DFT results

Calculations on GaSb3Se3Te3 (Pm) (on the lattice of InSb3Se3Te3) with rVV10 (remark: doubtful: the gap is so narrow that the bands may be crossed or inverted) yield a calculated energy band gap of 0.08 eV. Measurements on AgGaSe2 (I-42d) find a band gap of 1.7 eV (optical absorption edge). Calculations on trigonal silver gallium selenide (P3m1, No. 156) with HSE06 yield a calculated energy band gap of 0.00 eV.